Calculated properties

Compound, Symmetry, Case, Theory, Remark, Result, measured
a-In-Ga-O (cation ratio In:Ga = 1:1), -, "O atom (neighbours In at 2.12 Å (which has 5 O), In at 2.19 Å (6 O), In at 2.22 Å (6 O), Ga at 2.22 Å (5 O)), no defects, quench #2, broadening = 1 eV, energy calibrated to expt. ZnO peak", r2SCAN with a full core hole, not checked against measurements; a learned potential made the glass, peak cross-section of the O K-edge absorption (1st of 2 peaks) 1.01 Mb; peak cross-section of the O K-edge absorption (2nd of 2 peaks) 0.85 Mb, -
La3Sn5, Cmcm, axes b < a < c, DFT-r2SCAN, -, lattice constant a 10.470 Å; lattice constant b 8.396 Å; lattice constant c 10.701 Å, "a = 10.352, b = 8.29, c = 10.652 Å (structure refinement, on the paper's own axes)"
"InGaZnO₄ (amorphous, quench rate = 270 K/ps)", -, "O atom (bonded to 1 In and 3 Zn; 3.28 Å from the defect) at an O vacancy holding two H (charge +2; as one H on metal and a hydroxyl; the missing O was bonded to 2 In and 1 Ga; nearest metals Ga at 1.8 Å, In at 2.4 Å, Zn at 2.9 Å, In at 3.0 Å and In at 3.7 Å)", DFT-r2SCAN, such values missed their lab check; a learned potential made the glass, quadrupole coupling C_Q of ¹⁷O -2.99 MHz; field-gradient asymmetry η 0.33, -
elementary step CHCHCCH₂O* + O* → CHCHCCHO* + OH* on Ru(101̄5), -, -, RPBE//rev-vdW-DF2, not checked against measurements, reaction energy (each species adsorbed separately) -0.08 eV, -
amorphous SiO2 with 4.1 OH per nm², -, "reaction O-H* + SiMe3(NMe2) → O-SiMe2(NMe2)* + CH4 (first ligand exchange), 1.45 nm² cell", ωB97M-V//r2SCAN+rVV10 with a CCSD(T) cluster correction, r2SCAN+rVV10 missed its lab check on barriers; a higher saddle may lie on the way; a lower path may exist; one patch of a glass that a learned potential made, "activation barrier (from the adsorbed state) 1.96 eV; transition-state energy (relative to the separated reactants) 0.87 eV; reverse barrier (from the adsorbed products) 3.02 eV; overall barrier (largest rise from any state to a later one, desorption included) 1.96 eV", -
"breaking of the Al-O bond in a cluster model of Al₂O₃, AlF₂(H₂O)-OAl(OH)₂(H₂O), on reaction with HF₂⁻ in the aqueous phase", -, "with 3 extra explicit water molecules and 1 M etchant, route where the new group first attaches to the metal", r2SCAN-D4/SMD//B3LYP-D4, "this method missed its lab check; includes the metal's uptake of water; the metal may hold too few waters; forms with a further bridge, which can be much lower, were left out", Gibbs energy of the product complex relative to the separated reactants (25 °C) -62.7 kJ/mol, -
reaction of adsorbed NH₃ with adsorbed O to give adsorbed NH₂ and adsorbed OH on Mo(110) pre-covered with 8.0 O atoms per nm², -, A = 1.12 nm², optB88-vdW//rev-vdW-DF2, the same calculation in rev-vdW-DF2 missed its lab check on clean surfaces' barriers, "activation barrier from the separately adsorbed reactants 1.11 eV; reverse activation barrier from the separately adsorbed products 0.77 eV; energy of the transition state less that on the clean surface, both relative to the gas 0.61 eV", -
a-HfO₂ slab with 6.7 surface OH per nm², -, "reaction O-H* + HfCpCl3 → O-Hf(C5H5)Cl2* + HCl (HfCpCl3 = trichloro(cyclopentadienyl)hafnium) at a full inhibitor layer of bis(dimethylamino)dimethylsilane (bound by SiMe2(NMe2)2 + H* → SiC4H12N* + C2H7N; 1.7 per nm²), supercell area of 1.19 nm²", rev-vdW-DF2//r2SCAN+rVV10, "not checked against measurements; from a constrained structure, not a true saddle; one patch of a glass that a learned potential made", "transition-state energy (relative to the separated reactants) -0.08 eV; activation barrier (from the adsorbed state) 0.41 eV; shift of the transition-state energy by the inhibitor (inhibited less uninhibited surface, each at its best site) 0.87 eV", -
amorphous Si3N4 with 4.3 NH2 and 4.3 NH per nm², -, "(cyclopentadienyl)tris(dimethylamido)hafnium adsorbed on a full inhibitor layer of acetic acid (bound by AcOH + NH2* → C2H3O2* + NH3; 4.3 per nm²), 1.16 nm² cell", transition-state theory on rev-vdW-DF2//r2SCAN+rVV10, not checked against measurements; one patch of a glass that a learned potential made; the slab has a lower form; with estimated vibrations, Arrhenius activation energy of molecular desorption (250 °C) 0.65 eV; log10 of the rate constant of molecular desorption in s⁻¹ (150 °C) 11.3; log10 of the rate constant of molecular desorption in s⁻¹ (250 °C) 12.8, -
"AlN:In (8.33 cat%), layered hexagonal structure with the layers fixed flat", -, "relaxed lattice parameters and positions (zero stress), one Al₄₄In₄N₄₈ SQS, no configurational averaging", DFT-r2SCAN, not checked against measurements, energy relative to the wurtzite phase 276.1 meV per formula unit, -
anatase TiO2 with 1 Y for Ti and 1 P for Ti in 8 formula units, -, "lowest arrangement found, stress-free, space group Cm, the ideal anatase cell's axes a ≤ b", DFT (LDA), not checked against measurements; the anatase cell is partly reconstructed; includes local shifts around the defects, mean polar displacement of Ti along a 0.000 Å; mean polar displacement of Ti along b 0.236 Å; mean polar displacement of Ti along c 0.083 Å; ionic polarization from formal charges 4.3 μC/cm², -
CH₃CH(CH₂)NC(CH₃)NC(CH₂)CH₃(ads) → CH₃C(CH₂)NC(CH₃)N(ads) + CH₃CHCH₂(ads) on Cu(111), -, -, rev-vdW-DF2, -, N-C distance in the transition state (breaking bond) 2.10 Å; magnitude of the transition state's imaginary frequency (rigid slab) 389 cm-1; net Bader charge on the adsorbate in the transition state -0.81 e; zero-point correction to the forward barrier -0.09 eV, -